Calculated properties

## hexagonal HfTiP [P-62m, hexagonal], -0.5% uniaxial strain parallel to [11-20]
PET-MAD-S 1.6 (machine-learned potential) results
volume per atom: 16.0 Å^3/atom

## tetragonal Ag6ZnGa [P4/mmm, tetragonal]
PBEsol+D3(BJ) results
electronic DOS in a window of about ±0.2 eV centered on the Fermi energy: 0.304 states/eV per atom

## Xe [P63/mmc]
DD-RSH-CAM results
calculated band gap: 10.29 eV
experimental value: Xe (solid): band gap 9.3 eV (solid, at zero pressure)

## Ta8SeS3 [I4mm], at 12 GPa
r²SCAN+rVV10 results
remark: doubtful
refractive index at a wavelength of 193 nm: 2.342

## monoclinic Sc4Te3S4 [C2/m, monoclinic]
DFT-PBEsol results
E_form: -1.55 eV per atom

## trigonal Sn2NiF6 [P-3, trigonal], antiferromagnetic order between adjacent (10-10) planes
rVV10 results
magnetic moment: 0.00 μB/atom

## monoclinic Sr2SnCl8 [C2/m, monoclinic]
revTPSS results
E_form: -1.79 eV per atom

## orthorhombic CuCo5 [Cmmm, orthorhombic], +2.25% biaxial strain parallel to (100)
HSE03 results
magnetic moment: 1.61 μB/atom

## PbSi5Ge6 [P3m1]
DFT (r2SCAN) results
volumetric mass density: 4.758 g/cm³
mean distance to the closest neighbouring atom: 2.430 Å
cell length a: 3.976 Å
cell length c: 19.97 Å
average nearest-neighbor distance at the 4-coordinate Pb site: 2.633 Å

## 1T-platinum disulphide, sheared by +4.5% between the [11-20] and [0001] axes
HSE06+D3 results
calculated band gap: 1.25 eV
experimental value: unstrained PtS2 (P-3m1): band gap 0.7 eV (powder, quoted from Hulliger)

## monoclinic Hf4Pt3Ag [Pm, monoclinic]
DFT (r2SCAN) results
electronic DOS in a window of about ±0.2 eV centered on the Fermi energy: 0.495 states/eV per atom
shear modulus (VRH average): 46.21 GPa
isotropic Young's modulus in the Voigt–Reuss–Hill (VRH) scheme: 127.2 GPa
Voigt-Reuss-Hill Poisson ratio ν_VRH: 0.377
polycrystalline longitudinal elastic wave velocity v_l: 3.893 km s⁻¹
S-wave velocity of the polycrystalline material: 1.732 km s⁻¹

## tetragonal ordered Ga0.6Al0.4As [I-4m2, tetragonal], uniaxial [100] strain of +3%, laterally clamped
GFN1-xTB (tight binding) results
strain energy per atom: 6.129 meV atom⁻¹
uniaxial normal stress (compression negative): 2.740 GPa